Simulation summary

Task: estimate the DFT (PBEsol) result for Cu2FeAlO4 in P-3m1 (+3% biaxial strain in the (10-10) plane, other dimensions held).
Answer: mean distance to the nearest neighbour 1.907 Å, shortest distance from Fe to its first shell of neighbours 1.946 Å and longest distance from Fe to its first shell of neighbours 1.955 Å

Q: What does CHGNet 0.3.0 (machine-learned potential) give for SnGe4Te5 in Cm (+1% uniaxial strain along [100]) (remark: doubtful)?
A: The energy relative to the unstrained cell is 0.159 meV/atom and the uniaxial stress, positive in tension is 0.071 GPa.

Q: What does r2SCAN+rVV10 give for NbSn in Pm-3m (remark: doubtful: it includes the strain energy of another functional's geometry)?
A: The energy of formation is 0.10 eV per atom.

Q: What does HSE06 hybrid DFT give for BaZnSb<sub>2</sub> in P4/nmm ((001) in-plane biaxial strain of +2.4%)?
A: The calculated band gap is 0.00 eV.

Task: estimate the HSE06 hybrid DFT result for lithium niobite (LiNbO<sub>2</sub>) (-2.4% [11-20] uniaxial strain).
Answer: volume 9.3 Å³ per atom
Measurements on unstrained LiNbO2 (P63/mmc) find a volume of 9.66 Å³/atom (diffraction).

Task: estimate the r2SCAN meta-GGA result for ordered HgSe<sub>0.25</sub>S<sub>0.75</sub> in Cmmm.
Answer: density of states within about 0.2 eV of the Fermi level 0.441 states/eV per atom

Task: estimate the DFT-LDA result for Ge3P4 in P-43m.
Answer: shear modulus (Hill average) 44.74 GPa, Young's modulus (Hill average) 108.1 GPa, elastic constant C11 109.0 GPa, elastic constant C12 38.01 GPa, elastic constant C44 52.21 GPa and Poisson's ratio (Hill average) 0.208

Task: estimate the HSE06 hybrid DFT result for La<sub>2</sub>AsPO<sub>8</sub> in I-4 (+2% [100] uniaxial strain).
Answer: volume 12.9 Å³ per atom

Task: estimate the HLE16 result for ordered YTa<sub>0.5</sub>Nb<sub>0.5</sub>N<sub>2</sub>O in Pm.
Answer: hole mass (harmonic mean over directions) 1.059 m_e

Q: What does DFT (PBEsol) give for Sn3SiO8 in C222?
A: The bulk modulus is 168 GPa.

Task: estimate the vdW-DF-cx result for RbNa<sub>2</sub>Bi in Cmcm.
Answer: density of states within about 0.2 eV of the Fermi level 0.143 states/eV per atom

Q: What does AM05 give for BaReF6 in R-3m?
A: The largest spin moment on one atom is 1.413 μB.

Q: What does DFT-LDA give for VTi<sub>2</sub>S<sub>2</sub>Se<sub>4</sub> in P3m1 (constrained to the TaTi<sub>2</sub>S<sub>2</sub>Se<sub>4</sub> lattice)?
A: The density of states within about 0.2 eV of the Fermi level is 0.474 states/eV per atom, the spin polarisation near the Fermi level is -33.67 % and the largest spin moment on one atom is 0.710 μB.

Q: What does PET-OMat-S (machine-learned potential) give for CuScSnSe<sub>4</sub> in Imma (remark: without LO-TO splitting)?
A: The top optical phonon is 261 cm⁻¹.

Q: What does vdW-DF3-opt2 give for Cu<sub>3</sub>AsTe<sub>4</sub> in Pmn2<sub>1</sub> (remark: doubtful: it includes the strain energy of another functional's geometry)?
A: The energy of formation is 0.05 eV per atom.

Task: estimate the HSE06 hybrid DFT result for CdCu<sub>3</sub>S<sub>3</sub>Se in Pmm2 (remark: doubtful: it includes the strain energy of another functional's geometry).
Answer: energy of formation -0.20 eV per atom

Q: What does r2SCAN meta-GGA give for LuCo<sub>3</sub>CuC in P6/mmm?
A: The density is 10.13 g/cm³, the mean distance to the nearest neighbour is 2.166 Å, the lattice constant a is 4.945 Å, the lattice constant c is 6.615 Å and the mean distance from the Lu site to its first shell of neighbours is 2.964 Å.

Q: What does r2SCAN+D3(BJ) give for O in C2/m (under 6 GPa pressure) (remark: doubtful)?
A: The mean distance to the nearest neighbour is 1.219 Å, the shortest distance from O to its first shell of neighbours is 1.218 Å and the longest distance from O to its first shell of neighbours is 1.220 Å.

Q: What does DFT (PBEsol) give for VFeCoAg in Pmmm (remark: doubtful)?
A: The Poisson's ratio (Hill average) is 0.272, the longitudinal speed of sound in a polycrystal is 5.823 km/s, the transverse speed of sound in a polycrystal is 3.259 km/s and the elastic Debye temperature is 466.9 K.

Task: estimate the PET-OMAD-S (machine-learned potential) result for Cu<sub>2</sub>CdSnSe<sub>3</sub>Te in Ama2.
Answer: volume 25.3 Å³ per atom

Q: What does DFT (PBEsol) give for CsSbCl<sub>6</sub> in R-3m?
A: The energy of formation is -1.13 eV per atom.

Task: estimate the DFT (PBEsol) result for Ti<sub>5</sub>WC<sub>2</sub> in Pm.
Answer: mean distance from the W site to its 2 nearest neighbours 2.071 Å

Task: estimate the HSE06 hybrid DFT result for In<sub>2</sub>HfBr<sub>2</sub>I<sub>4</sub> in C2/m ((100) in-plane biaxial strain of +1.5%).
Answer: calculated smallest direct gap 2.973 eV, energy relative to the unstrained cell 1.052 meV/atom and mean in-plane stress, positive in tension 0.233 GPa

Task: estimate the PET-MAD-S 1.6+D3(BJ) (machine-learned potential) result for Y3GaO6 in Cmc21 (+1.6% uniaxial strain along [100]).
Answer: energy relative to the unstrained cell 2.268 meV/atom and uniaxial stress, positive in tension 3.449 GPa

Q: What does DFT-LDA give for ordered Sc<sub>0.75</sub>Al<sub>0.25</sub>N in P2<sub>1</sub>/m?
A: The calculated band gap is 0.18 eV.

Q: What does r2SCAN meta-GGA give for V<sub>7</sub>Mo in I4/mmm?
A: The calculated band gap is 0.00 eV.

Q: What does r2SCAN meta-GGA give for Nb<sub>2</sub>N in I4<sub>1</sub>/amd?
A: The density is 8.308 g/cm³, the mean distance to the nearest neighbour is 2.157 Å, the lattice constant a is 4.415 Å, the lattice constant c is 8.198 Å and the mean distance from the Nb site to its 3 nearest neighbours is 2.192 Å.
In experiments on Nb2N (β, hexagonal, L'3 type, P63/mmc), the density is 8.33 g/cm³ (directly measured density).

Q: What does HSE06+D3 give for C<sub>10</sub>H<sub>9</sub>N<sub>3</sub> in P-1 (under 0.5 GPa pressure)?
A: The calculated smallest direct gap is 3.621 eV and the hole mass (harmonic mean over directions) is 3.154 m_e.

Q: What does DFT (PBEsol) give for Pb4Sn3Te7 in R3m (remark: doubtful: the gap is so narrow that the bands may be inverted)?
A: The mean electron mass is 0.11 electron masses.

Task: estimate the HSE06 hybrid DFT result for Ag<sub>6</sub>ZnGa in P4/mmm.
Answer: density of states within about 0.2 eV of the Fermi level 0.288 states/eV per atom

Q: What does HSE06 hybrid DFT give for PtVSe4 in C2/m, No. 12 (in the unit cell of MnPtSe4)?
A: The calculated band gap is 0.00 eV.

Task: estimate the DFT (PBEsol) result for IrGe<sub>4</sub> in P3<sub>1</sub>21 (+2% [11-20] uniaxial strain).
Answer: volume 17.4 Å³ per atom